DFT results

When hexagonal MnCoSi [P-62m] is calculated with r²SCAN, the L* (CIELAB colour) is 80, the CIELAB a* is -3, the b* coordinate in CIELAB colour space is -3 and the chroma (C*ab) is 4. When cubic SrEuAuSb [F-43m] is calculated with r2SCAN+rVV10, the Nv at 300 K is 5.6e+19 cm^-3, the valence-band separation Ev1 − Ev2 within the VBM spin channel is 0.28 eV and the magnitude of the VBM offset between spin channels is 0.50 eV. When monoclinic Y2Ta4Co3C3 [C2/c] is calculated with r²SCAN, the mean atomic volume is 14.5 Å^3/atom. We ran r2SCAN+rVV10 on triclinic C4H8Li2O8 [P-1] and found that its C45 is 0.2 GPa, its C46 is -2.1 GPa and its C56 is 1.9 GPa. When orthorhombic K3(O2)2Cl [Immm] is calculated with r2SCAN shifted to the HSE06 gap, the refractive index na at 589 nm is 1.58, the refractive index nb at 589 nm is 1.74 and the refractive index along the c axis at 589 nm is 1.95. We ran r²SCAN on monoclinic Y2O(CN2)2 [C2/c] and found that its C46 is 7.2 GPa. We ran r2SCAN+rVV10 on the Mössbauer hyperfine parameters of 119Sn in rhombohedral Ag7SnTe6 [R3] and found that its chemical isomer shift of tin relative to SnO2 or CaSnO3 is 2.67 mm/s, its Sn quadrupole splitting is -0.06 mm/s, its electric field gradient Vzz at Sn is 0.75 ×10²¹ V/m² and its EFG asymmetry parameter η at the Sn site is 0.00. We ran r²SCAN on Mg3RhAl3Si2 [P-62m] and found that its 4d-projected local density of states at the Fermi level per eV per rhodium atom is 0.24, its 3p-projected local density of states at the Fermi level per eV per aluminum atom is 0.41 and its 3p-projected local density of states at the Fermi level per eV per silicon atom is 0.69. When orthorhombic BaYCrO4 [Pnma] is calculated with r2SCAN+U, the electron mass parallel to the b-axis is 3.0 m₀ and the me*[001] is 4.1 m₀. Experiment gives SrPd2 (Fd-3m) a volume of 19.77 Å³/atom (diffraction). We ran r²SCAN on cubic Laves phase SrPd2 and found that its mean atomic volume is 20.2 Å^3/atom. When monoclinic Sc3Zn2Al4 [C2/m] is calculated with r²SCAN, the mean atomic volume is 17.9 Å^3/atom. We ran r²SCAN on Ba2Pd4PtSn3 [P-4m2] and found that its Bader partial charge averaged over Ba sites is 1.29 e, its Bader partial charge averaged over Pd sites is -0.66 e, its Bader partial charge averaged over Pt sites is -0.74 e and its Bader partial charge averaged over Sn sites is 0.27 e.